Task: estimate the HSE06 result for Na5CuO2S (space group P4/mmm, tetragonal).
Answer: calculated least direct gap 3.46 eV

Task: estimate the HSE06 result for ReO3-type CaZrF6.
Answer: calculated least direct gap 9.26 eV

Q: What does r²SCAN+D4 give for Au2TeS (space group Pmn21)?
A: The calculated least direct gap is 1.33 eV.

Task: estimate the HSE06 result for AgSH (space group P212121, orthorhombic).
Answer: calculated least direct gap 2.28 eV

Task: estimate the HSE06 result for RhSeI (space group F-43m, cubic).
Answer: calculated least direct gap 1.84 eV

Task: estimate the HSE06 result for NaBeH3 (space group P212121, orthorhombic).
Answer: calculated least direct gap 6.50 eV

Q: What does HSE06 give for HgCl (space group Cmcm, orthorhombic)?
A: The calculated least direct gap is 4.01 eV.

Q: What does HSE06 give for Tl2PbCl4 (space group I-42d, tetragonal)?
A: The calculated least direct gap is 3.63 eV.

Q: What does PBEsol give for Rb2SrWO5 (space group Cmcm, orthorhombic)?
A: The calculated least direct gap is 3.12 eV.

Q: What does r²SCANh give for Tl2TiGe3O9 (space group P63/m, hexagonal)?
A: The calculated least direct gap is 3.92 eV, the calculated band gap with spin-orbit coupling is 3.84 eV, the density is 6.23 g/cm³ and the energy above competing phases is 2 meV/atom.

Q: What does HSE06 give for Tl2YCuTe3 (space group P63/mmc)?
A: The calculated least direct gap is 1.53 eV.

Task: estimate the HSE06 result for AuPO3 (space group Cc, monoclinic).
Answer: calculated least direct gap 3.62 eV, density 4.49 g/cm³ and energy above competing phases 8 meV/atom

Q: What does HSE06 give for Ba2InTaO6 (space group R-3m, rhombohedral)?
A: The calculated least direct gap is 4.14 eV.

Task: estimate the PBE result for PbI2 (space group P-3m1, trigonal).
Answer: calculated least direct gap 2.55 eV
In the lab, it shows a band gap of 2.4 eV (approximate).

Q: What does HSE06 give for TaNS (space group P63mc)?
A: The calculated least direct gap is 1.88 eV.

Task: estimate the HSE06 result for Li2PbF6 (space group R-3, rhombohedral).
Answer: calculated least direct gap 5.29 eV

Q: What does HSE06 give for Hg2O (space group P3121, trigonal)?
A: The calculated least direct gap is 1.32 eV.

Task: estimate the PBE result for EuZnSiS4 (space group Ama2, orthorhombic).
Answer: calculated least direct gap 0.43 eV

Task: estimate the r²SCAN+U result for pseudobrookite Fe2TiO5.
Answer: calculated least direct gap 2.59 eV
As measured, Fe2TiO5 (alloy, Cmcm) has a smallest direct gap of 2.16 eV (diffuse reflectance).

Q: What does HSE06 give for AgCoS2 (space group P63/mmc, hexagonal)?
A: The calculated least direct gap is 2.24 eV.

Task: estimate the r²SCAN+U result for K2VF6 (space group C2/m, monoclinic).
Answer: calculated least direct gap 1.33 eV

Q: What does HSE06 give for Cs2NbHO3 (space group Cm, monoclinic)?
A: The calculated least direct gap is 4.35 eV.

Q: What does r2SCAN give for ordered K2.5Na0.5P (space group P-6m2, hexagonal)?
A: The calculated least direct gap is 0.66 eV.

Q: What does HSE06 give for MnS2 (space group R-3m, rhombohedral)?
A: The calculated least direct gap is 1.36 eV.